First-principles data

With r2SCAN meta-GGA, we obtain for the (100) surface of Be2Ge2As3P in C2 a surface energy of 1.06 J/m^2. Calculations on orthorhombic FeGe₃ in Cmce with r2SCAN meta-GGA yield an atomic volume of 16.2 Å³/atom. Calculations on cubic Ga₂Co₃V₃ in Pn3̄m with r2SCAN meta-GGA yield a net spin moment of 0.33 μ_B/atom. Calculations on monoclinic Sr₂OCN₂ in C2/c with r2SCAN meta-GGA yield an E_f of -1.59 eV atom⁻¹. With HSE06, with r2SCAN's spin-orbit correction, we obtain for Ag2S3 in C2/c (light: 405, lifetime: 1, gap: HSE06, bands: semilocal) (remark: relaxed again to a b axis 11% shorter than its try's) a calculated energy gap of the cell's light-absorbing material of 2.20 eV. Calculations on tetragonal BaCuSF (barium copper sulfur fluoride) in P4/nmm with r2SCAN meta-GGA yield a volumetric mass density of 5.51 g/cm³, an energy relative to competing phases of -7 meV per atom and a cohesive energy of the solid of 4.72 eV atom⁻¹. With PBEsol+U+V, we obtain for monoclinic Cr₃Sr₄O₉ in C2 (element: Cr) an average linear-response Hubbard U of 6.54 eV, a mean extended Hubbard parameter V for metal–ligand pairs (linear response) of 1.15 eV and a d-orbital contribution to the valence band maximum from PBEsol+U+V of 14 %. Experiment gives CuPd (Pm-3m) a formation enthalpy of -25.3 kJ/mol. Calculations on B2 CuPd in Pm3̄m with r2SCAN meta-GGA yield an E_f of -0.12 eV atom⁻¹. Calculations on tetragonal CaSiP₂ in I4̄2d with diffusion Monte Carlo on cohesion (with LDA's fixed nodes, against r2SCAN) yield a ΔE_coh (DMC − DFT) of -0.08 eV atom⁻¹. Calculations on tetragonal MnTiH₄ in P4/mmm with r2SCAN meta-GGA yield an atomic volume of 6.9 Å³/atom. Calculations on the (100) surface of rock-salt PbSe in Fm-3m with r2SCAN+rVV10 yield a valence band maximum below the vacuum level of 4.59 eV. With r2SCAN meta-GGA, we obtain for monoclinic RuZnLaSrO₆ in P2₁ a bulk modulus B of 156 GPa. Calculations on the (111) surface of MgPt7 in Fm-3m with r2SCAN meta-GGA yield a surface energy of 1.63 J/m^2. With HSE06 hybrid DFT, we obtain for tetragonal ZrCu₄Se₄ in I4̄2m a calculated E_g^dir of 2.54 eV and a calculated band gap including spin-orbit coupling of 2.49 eV. Measurements on CuI (F-43m) find a volume of 29.08 Å³/atom (diffraction). With r2SCANh, we obtain for γ-CuI in F-43m an atomic volume of 27.5 Å³/atom. With r2SCAN meta-GGA, we obtain for cubic Li₂PtH₆ (lithium hexahydridoplatinate(IV)) in Fm3̄m an E_f of -0.42 eV atom⁻¹. With r2SCAN meta-GGA, we obtain for La2IrGe3 in P6/mmm a net spin moment of 0.00 μ_B/atom. With r2SCAN meta-GGA, we obtain for tetragonal HfMgLi₂O₄ in I4̄m2 an atomic volume of 9.8 Å³/atom. Calculations on Na5Ni9O16 in P2/m with r2SCAN meta-GGA yield a rigidity modulus of 75 GPa and an elastic modulus of 190 GPa. With r2SCAN+DMFT at 600 K with a fixed double counting, paramagnetic, we obtain for LuRuGe2 in Pbam an energy gap from paramagnetic DMFT of 0.0 eV, a m*/m_band (DMFT) of 1.07, a γ per formula unit (DMFT) of 3.2 mJ/(mol K²), a DMFT instantaneous local magnetic moment of 1.465 μB and a local magnetic moment at long times in dynamical mean-field theory of 0.05 μB. Calculations on Li6Nb2O7 in P-1 with r2SCAN meta-GGA yield a net spin moment of 0.00 μ_B/atom. With r2SCAN meta-GGA, we obtain for cubic NiSrH₃ in Pm3̄m (remark: the crystal is unstable) a reaction energy for H₂ evolution of 0.60 eV per molecule. With r2SCAN+U, we obtain for Fe11O12 in P-1 a rigidity modulus of 68 GPa and an elastic modulus of 180 GPa. Calculations on perovskite potassium magnesium fluoride in Pm3̄m with r2SCAN meta-GGA yield a net spin moment of 0.00 μ_B/atom.